Computed values

| compound | space group | case | experiment | functional | remark | result |
|---|---|---|---|---|---|---|
| orthorhombic Pd₃Cu₅Ru | Imm2, #44 | - | - | TASK | - | near-Fermi-level density of states (DOS, window half-width ≈ 0.2 eV) 0.596 states/eV per atom; degree of spin polarisation around EF -53.93 %; largest on-site spin moment 2.036 μB |
| monoclinic C₁₈H₁₀I₂N₂ | P2₁/c, #14 | - | - | PBEsol+D3(BJ) | - | hole effective mass mh* harmonically averaged over directions 2.643 m₀ |
| K2NiF4-type NiLa₂O₄ | - | +5.4% shear, axes [100] and [001] | - | BEEF-vdW | not the ground state | net spin moment 0.2 μB per atom |
| tetragonal Ba₂Cs₂PAs | P4mm, #99 | - | - | PBEsol | without LO-TO splitting | highest optical phonon frequency at Γ 183 cm^-1 |
| BaAl2Ga2O7 | P63/m | at 1.5 GPa | - | r²SCAN+rVV10+SOC | - | theoretical direct band gap 4.737 eV |
| monoclinic TiHf₅C₂N₄ | C2/m, #12 | (001) biaxial strain, ε = +1% | - | PBEsol | - | atomic volume 11 Å^3/atom |
| trigonal GaCrF₆ | P3, #143 | - | - | PBEsol+U | doubtful: it includes the strain energy of another functional's geometry | energy relative to the R-3 ordering 0.118 meV atom⁻¹ |
| monoclinic NiRu₃W₂ | Cm, #8 | (100) biaxial strain, ε = +2.4% | - | r²SCAN+SOC | - | near-Fermi-level density of states (DOS, window half-width ≈ 0.2 eV) 1.042 states/eV per atom |
| monoclinic BiScSe₃ | P2₁/m, #11 | - | - | LDA | - | electron band mass 0.47 m₀ |
| trigonal CrNaS₂ | P-3m1, #164 | - | - | PET-OMat-S (machine-learned potential) | - | elastic tensor component C44 26.37 GPa; Poisson's ratio (Voigt–Reuss–Hill average) 0.251; longitudinal sound velocity vl (polycrystalline) 5.755 km s⁻¹; isotropic aggregate VS 3.318 km s⁻¹; θD^el 416.7 K |
| tetragonal Zn₂Ru₄HfGe | P4/mmm, #123 | - | - | HSE06 | - | bulk modulus B0 216 GPa |
| rhombohedral Sr₂AsI | R-3m, #166 | - | - | TASK | - | theoretical direct band gap 2.832 eV |
| tetragonal PaAsSe | P4/nmm, #129 | - | - | r2SCAN | doubtful | bulk modulus B0 76 GPa |
| NiTiGe half-Heusler | - | +2.4% axial strain along [111] at fixed cross-section | - | HLE16 | - | electron band mass 0.82 m₀ |
| 1T-TaS₂ | - | [11-20] axis strained uniaxially by +2% | - | PBEsol | - | near-Fermi-level density of states (DOS, window half-width ≈ 0.2 eV) 0.541 states/eV per atom; mean Fermi velocity ⟨vF⟩ 5.042 10⁵ m/s |
| chalcopyrite AlCuSe₂ | - | (100) biaxial strain, ε = +3% | unstrained AlCuSe2 (chalcopyrite, I-42d): a = 5.6, c = 10.91 Å, density = 4.7 g/cm³ | HSE06 | - | cell parameter along the c axis 11.37 Å; density 4.608 g cm⁻³; nearest-neighbor distance averaged over all atoms 2.429 Å; shortest Al nearest-neighbour distance 2.415 Å; d_max from Al to its first coordination shell 2.419 Å; εzz (z normal to the (100) plane) -3.497 % |
| tetragonal PdCo₂CrN | P4/mmm, #123 | [001] axis strained uniaxially by +2.4% | - | LAK | - | atomic volume 12 Å^3/atom |
| tetragonal Al₅Co₄Mo | P4/mmm, #123 | (001) biaxial strain, ε = +2.4% | - | WC | - | near-Fermi-level density of states (DOS, window half-width ≈ 0.2 eV) 0.714 states/eV per atom |
| SrBiO3 | P21/c | - | volume = 15.38 Å³/atom (diffraction) | r2SCAN | - | atomic volume 16 Å^3/atom |
| trigonal ReTa₂S₄Se₂ | P3m1, #156 | - | - | BEEF-vdW | doubtful: the cell isn't fully relaxed | net spin moment 0.0 μB per atom |
| tetragonal AgPd₅Se | P4/mmm, #123 | - | - | PBEsol | - | near-Fermi-level density of states (DOS, window half-width ≈ 0.2 eV) 0.461 states/eV per atom |
| orthorhombic Cl | Cmce, #64 | [100] axis strained uniaxially by +1.5% | - | HSE06+D3 | - | elastic strain energy -0.003 meV atom⁻¹; σ (uniaxial, tension positive) 0.102 GPa |
| rhombohedral ordered Ge₁.₅Si₀.₅C₃ | R3m, #160 | - | - | TPSS | doubtful: it includes the strain energy of another functional's geometry | formation enthalpy 0.8 eV/atom |
| monoclinic CF₄ | C2/c, #15 | - | - | r2SCAN | - | theoretical direct band gap 10.54 eV |
| monoclinic Ga₂F₃ | C2/m, #12 | at 16 GPa | - | r2SCAN | - | hole effective mass mh* harmonically averaged over directions 0.773 m₀ |
| hexagonal InAs | P-6m2, #187 | - | InAs (F-43m): volume = 27.79 Å³/atom (diffraction) | HISS+SOC | - | atomic volume 22 Å^3/atom |
| trigonal Sc₂CI₂ | P-3m1, #164 | ε_biax = -1.5% in the (0001) plane, all other strains zero | - | vdW-DF3-opt1 | - | elastic strain energy 5.683 meV atom⁻¹; half-trace of the in-plane stress tensor (compression negative) -2.710 GPa |
| tetragonal GaPt₂Fe | I4/mmm, #139 | - | - | PBEsol | - | elastic tensor component C12 204.3 GPa; elastic tensor component C13 170.6 GPa; elastic tensor component C33 302.7 GPa; elastic tensor component C44 77.99 GPa; largest on-site spin moment 2.892 μB; MCA energy (positive for easy-axis anisotropy) -0.653 meV atom⁻¹ |
| hexagonal LuBr₃ | P6₃/m, #176 | - | - | r²SCAN+D3(BJ) | - | atomic volume 32 Å^3/atom |
| orthorhombic Ru₂CrY₂ | Immm, #71 | - | - | r²SCAN+rVV10 | - | formation enthalpy -0.1 eV/atom |
| tetragonal Co₅NbTi₄ | P4/mmm, #123 | (100) biaxial strain, ε = -2.4% | - | SevenNet-0 (machine-learned potential) | - | atomic volume 13 Å^3/atom |
| trigonal VMo₃Se₃Te₅ | P3m1, #156 | at 1.5 GPa | - | r²SCAN+rVV10 | - | near-Fermi-level density of states (DOS, window half-width ≈ 0.4 eV) 0.146 states/eV per atom; degree of spin polarisation around EF 10.39 %; largest on-site spin moment 1.142 μB |